Simulation summary

Crystal, Symmetry, System, Method, Remark, Energy of formation [eV/atom], experimental value
SrMgTe₂, P4/mmm, -, r2SCAN+rVV10, -, -1.4, -
AlTiGeN, P-6m2, -, rev-vdW-DF2, -, -0.5, -
LGSe, Ima2, -, revPBE+D3(BJ), -, -0.9, -
Al₄Sb₃P, Amm2, Ima2-ordered, GGA-PBE, doubtful: it includes the strain energy of another functional's geometry, -0.2, -
stannite copper manganese tin sulfide, -, -, r²SCAN, doubtful: it includes the strain energy of another functional's geometry, -0.6, -
NiCuSnBi, P3m1, -, GGA-PBE, -, 0.0, -
Ba₂PbZrO₆, P4/mmm, -, vdW-DF, doubtful: it includes the strain energy of another functional's geometry, -2.7, -
NiAs-type chromium antimonide, P6₃/mmc, relaxed from P63/mmc, PW91, doubtful: it includes the strain energy of another functional's geometry, 0.1, "formation enthalpy = -5.999 kJ/mol, or -0.03109 eV/atom (powder, 298 K, high-temperature direct synthesis calorimetry)"
W₃Ag, Pm3̄m, -, GGA-PBEsol, -, 0.5, -
WC-type zirconium monotelluride, -, -, SCAN, doubtful: it includes the strain energy of another functional's geometry, -1.0, -
Sn₂SSe, R3̄m, -, SevenNet-0 (machine-learned potential), -, -0.4, -
HfNbSiGe, Pmm2, -, GGA-PBE, -, -0.4, -
TaCo₇, P4/mmm, -, LDA, doubtful: it includes the strain energy of another functional's geometry, -0.1, -
W₃VSi₅, Imm2, -, GGA-PBEsol, doubtful: it includes the strain energy of another functional's geometry, -0.3, -
Pr₂V₆AsP₄, I4/mmm, -, GGA-PBE, -, -0.8, -
ZrSnS4, P2/m, -, PET-MAD-S 1.6+D3(BJ) (machine-learned potential), -, -1.2, -
ZnPb₂SnO₅, P3m1, -, rev-vdW-DF2, -, -1.2, -
YRh₅, P6/mmm, -, GGA-PBEsol, -, -0.3, -
Re₄S₂SeTe₅, Pm, -, r2SCAN+rVV10, doubtful: it includes the strain energy of another functional's geometry, -0.1, -
CsBa₂PCl₂, P6̄m2, -, LAK, -, -2.0, -
rock salt lithium fluoride, -, -, PBE+D4, -, -3.0, "formation enthalpy = -147.45 kcal/mol (single crystal, 298.15 K)"
Ce₂BaSnO₆, R3, -, GGA-PBE, doubtful: it includes the strain energy of another functional's geometry, -2.8, -
Li₂PbO₂, C2/c, -, revPBE, doubtful: it includes the strain energy of another functional's geometry, -1.4, -
W₄S₃Se₅, P3m1, -, PBE+D3(BJ), -, -0.7, -
Fe₇IrMnNi₅, P4mm, -, GGA-PBEsol, doubtful, 0.0, -
RuNiSi₄, R3̄m, -, GGA-PBE, -, -0.3, -
W₇Nb, P4̄m2, -, PET-OMat-S (machine-learned potential), -, 0.1, -
Ta₃Nb₃C₂As₄, P3̄m1, -, GGA-PBEsol, -, -0.3, -
YRu3AlSi, P63/mmc, -, PW91, doubtful: it includes the strain energy of another functional's geometry, -0.5, -
CoPt₂Ni, I4̄m2, -, GGA-PBE, doubtful: it includes the strain energy of another functional's geometry, 0.0, -
Pd2GeSi, Pm, -, GGA-PBE, -, -0.4, -
Ba₂CoSi₂O₇, P4̄2₁m, FM spin arrangement, GGA-PBE, doubtful: it includes the strain energy of another functional's geometry, -2.5, -